compound & symmetry & method & volume [Å³ per atom] & observed \\
\hline
Ni$_{6}$CuAl intermetallic & No. 123 & r2SCAN & 11 & - \\
Li$_{2}$GeO$_{3}$ (lithium metagermanate) & No. 12 & r2SCAN & 8 & Li2GeO3 (Cmc21): volume 10.66 Å³/atom (diffraction) \\
C$_{17}$H$_{11}$NdO$_{11}$ & No. 2 & r2SCAN+rVV10 & 10 & - \\
thallium silver mercury fluoride TlAgHgF$_{6}$ & No. 102 & r2SCAN & 17 & - \\
thallium mercury uranium oxide Tl$_{4}$HgU$_{3}$O$_{12}$ & No. 229 & r2SCAN & 16 & - \\
cesium mercury gallium iodide Cs$_{2}$HgGaI$_{3}$ & No. 71 & r2SCAN+rVV10 & 44 & - \\
Zr3PtS & Cmcm & r2SCAN & 20 & - \\
cesium sodium cerium oxide CsNaCeO$_{3}$ & No. 11 & r2SCAN & 20 & - \\
NbRu4Ga3 & Pmmm & r2SCAN & 14 & - \\
CeLi$_{2}$Rb$_{2}$Se$_{4}$ & C2/m & r2SCAN+rVV10 & 27 & - \\
Co3GaC & Pm-3m & r2SCAN & 10 & - \\
BiFeO3 & R-3 & r2SCAN+U & 16 & BiFeO3 (R3c): volume 12.47 Å³/atom (295 K, diffraction) \\
SrPtUO6 & P-31c & r2SCAN & 15 & - \\
La$_{2}$NSe & No. 160 & r2SCAN & 23 & - \\
C$_{5}$H$_{8}$AgBrN$_{2}$ & No. 15 & r2SCAN+rVV10 & 11 & - \\
C$_{16}$H$_{20}$ClNO$_{2}$ & No. 2 & r2SCAN+rVV10 & 9 & - \\
yttrium cobalt germanide Y$_{3}$Co$_{2}$Ge$_{4}$ & No. 12 & r2SCAN & 19 & - \\
rubidium lead thorium selenide Rb$_{2}$PbThSe$_{4}$ & No. 10 & r2SCAN+rVV10 & 33 & - \\
yttrium nickel germanide Y$_{2}$NiGe$_{2}$ & No. 12 & r2SCAN & 20 & - \\
VPd$_{3}$ intermetallic & No. 139 & r2SCAN & 15 & - \\
Sr$_{3}$InBi$_{3}$ intermetallic & No. 62 & r2SCAN+rVV10 & 36 & - \\
holmium selenide HoSe$_{2}$ & No. 129 & r2SCAN & 22 & - \\
barium palladium phosphide Ba$_{3}$Pd$_{2}$P$_{2}$ & No. 71 & r2SCAN+rVV10 & 27 & - \\
bismuth indium sulfide BiInS$_{2}$ & No. 160 & r2SCAN+rVV10 & 27 & - \\
Ni14IrZn & Amm2 & r2SCAN & 11 & - \\
gadolinium indium iodide GdInI & No. 164 & r2SCAN+rVV10 & 33 & - \\
BiCdCaSrAs & No. 36 & r2SCAN+rVV10 & 29 & - \\
Zr$_{2}$Cu$_{2}$Al$_{3}$ intermetallic & No. 63 & r2SCAN & 17 & - \\
Zr4CoZn & P4/mcc & r2SCAN & 19 & - \\
Ti$_{2}$AgZn$_{3}$ intermetallic & No. 123 & r2SCAN & 15 & - \\
CoZn$_{4}$ intermetallic & No. 139 & r2SCAN & 13 & - \\
CaPtAl4 & Cmcm & r2SCAN & 19 & - \\